With HSE06, we obtain for Ti6O [P-31m] (+2% biaxial strain in the (11-20) plane) a volume of 15 Å³ per atom. In the lab, unstrained Ti6O (P-31m) shows a volume of 15.43 Å³/atom (diffraction).
With PET-OMAD-S (machine-learned potential), we obtain for WAlO4 [Cmmm] a volume of 10 Å³ per atom. In experiments on WAlO4 (C2/m), the volume is 9.78 Å³/atom (diffraction).
With r2SCAN+D4, we obtain for AgZnGaS3 [Cm] (remark: doubtful) a hole mass (harmonic mean over directions) of 1.156 m_e.
With revTPSS, we obtain for Cd4ZnS5 [I-4m2] a volume of 24 Å³ per atom.
With WC, we obtain for m-LaNbO4 (-1.6% uniaxial strain along [001]) a volume of 14 Å³ per atom. In the lab, unstrained LaNbO4 (C2/c) shows a volume of 13.95 Å³/atom (diffraction).
Calculations on MgNi2In [P4/mmm] with PBEsol yield a lowest optical phonon at the zone centre (negative if imaginary) of 92.01 cm⁻¹, a resistivity from phonons at 300 K (in the basal plane) of 8.019 μΩ cm, a resistivity from phonons at 300 K (along c) of 6.712 μΩ cm, an electron-phonon coupling constant λ of 0.240 and an electrons' mean free path at 300 K of 13.42 nm.
Calculations on RbTlSe [R3m] with vdW-DF-C09 yield a hole mass (harmonic mean over directions) of 0.867 m_e.
With r2SCAN, we obtain for CrW3Sb8 [P422] (remark: not the ground state) a formation energy of 0.3 eV per atom.
Calculations on TeSe2 [C2] (at 2 GPa) with r2SCAN+D3(BJ) yield a change in volume of -8.452 %.
With HSEsol+SOC, we obtain for BaCaIr2Ge6 [Amm2] (at 6 GPa) a computed band gap of 0.0 eV.
Calculations on TaAlRu3 [Cmcm] with HSE06 yield a computed band gap of 0.0 eV.
Calculations on BaIrSnO6 [P312] with rev-vdW-DF2 (remark: not the ground state) yield a density of states within about 0.2 eV of the Fermi level of 0.429 states/eV per atom, a spin polarisation near the Fermi level of 48.34 % and a largest spin moment on one atom of 1.359 μB.
Calculations on scheelite-type BaMoO4 (+0.75% biaxial strain in the (001) plane) with PBEsol yield a lowest optical phonon at the zone centre (negative if imaginary) of 76.36 cm⁻¹, a mean electronic relative permittivity of 3.653, a long-wavelength refractive index (mean over directions) of 1.911 and a birefringence (extraordinary less ordinary index) of -0.005.
Calculations on HfHgTe2 [R-3m] with PBEsol yield a volume of 34 Å³ per atom.
Calculations on SiO2 [C222_1] (at 2 GPa) with BKS (force field) yield a volume of 14 Å³ per atom. Experimentally, SiO2 (C2221) at ambient pressure has a volume of 15.08 Å³/atom (diffraction).
Calculations on TiP2O6F2 [P-3m1] (+0.75% biaxial strain in the (0001) plane) with HSE06+BSE yield a binding energy of the lowest direct exciton of 1.393 eV, an energy of the lowest bright exciton of 3.220 eV and a refractive index at 589 nm with excitons of 1.857.
Calculations on KYSe2 [R3m] with RPA@r2SCAN yield a formation energy of -2.0 eV per atom.
Calculations on CaPdRhP2 [I-4m2] (on the lattice of CaPdNiP2) with r2SCAN yield a resistivity from phonons at 300 K (in the basal plane) of 44.21 μΩ cm, a resistivity from phonons at 300 K (along c) of 13.11 μΩ cm, an electron-phonon coupling constant λ of 0.370 and an electrons' mean free path at 300 K of 9.036 nm.
With r2SCAN+D3(BJ)-ATM, we obtain for Rb3K3Te2SSe3 [R3] a volume of 38 Å³ per atom.
With PBEsol, we obtain for ZnSe [P3m1] (on the lattice of ZnS) (remark: without LO-TO splitting) a highest zone-center phonon frequency of 294 cm⁻¹. As measured, unstrained ZnSe (zinc blende, F-43m) has a highest zone-centre phonon of 205 cm⁻¹ (powder, 300 K, Raman scattering).
With PBEsol, we obtain for alpha-NaFeO2-type SrHfN2 [R-3m] a formation energy of -1.6 eV per atom.
With r2SCAN, we obtain for TiV3Mo2C3 [P3m1] a density of 6.783 g/cm³, a mean distance to the nearest neighbour of 2.062 Å, a lattice constant a of 2.959 Å, a lattice constant c of 13.84 Å and a mean distance from the V site to its 3 nearest neighbours of 2.032 Å.
With MACE-MPA-0 (machine-learned potential), we obtain for CaLaAuIn [F-43m] a formation energy of -0.6 eV per atom.
Calculations on AgAlTe2 [R-3m] with r2SCAN yield a resistivity times mean free path, ρλ (in the basal plane) of 49.86 10⁻¹⁶ Ω m² and a resistivity times mean free path, ρλ (along c) of 37.34 10⁻¹⁶ Ω m².
With PBEsol, we obtain for monoclinic HfO2 [P21/c] (at 4 GPa) a shear modulus (Hill average) of 108.6 GPa, a Young's modulus (Hill average) of 274.9 GPa, a Poisson's ratio (Hill average) of 0.266, a longitudinal speed of sound in a polycrystal of 5.680 km/s and a transverse speed of sound in a polycrystal of 3.207 km/s. Measurements on HfO2 (P21/c) at ambient pressure find a shear modulus of 109.2 GPa (powder, sonic resonance at room temperature). Measurements on HfO2 (monoclinic, P21/c) at ambient pressure find a Young's modulus of 240 GPa (298 K). Measurements on HfO2 (phase not stated) at ambient pressure find a Poisson's ratio of 0.25 (bulk value).
Calculations on ZrGeO4 [I4_1/amd] with HSE06 yield a computed band gap of 6.3 eV.
With PBEsol, we obtain for CaCu5 [F-43m] a resistivity at 300 K of 15 μΩ cm.
Calculations on ZrCuGe2 [P4/nmm] with r2SCAN+D3(BJ)+SOC yield a volume of 16 Å³ per atom.
With PET-MAD-S 1.6 (machine-learned potential), we obtain for SrGaSi [I4_1md] an elastic constant C44 of 43.09 GPa, a Poisson's ratio (Hill average) of 0.222, a longitudinal speed of sound in a polycrystal of 4.807 km/s, a transverse speed of sound in a polycrystal of 2.874 km/s and an elastic Debye temperature of 331.4 K.
Calculations on CaYSb [P4/nmm] with PBEsol yield a lowest optical phonon at the zone centre (negative if imaginary) of 46.43 cm⁻¹.
Calculations on Ir4Bi4TeSe3 [R3] with mBEEF yield a mean electron effective mass of 0.22 electron masses.
Calculations on ErPdSn [P-62m] with PBEsol yield a density of states within about 0.2 eV of the Fermi level of 2.567 states/eV per atom, a spin polarisation near the Fermi level of -82.56 % and a largest spin moment on one atom of 2.562 μB. In the lab, ErPdSn (Pnma) shows an ordered moment of 9 μB (for Er, at 1.5 K).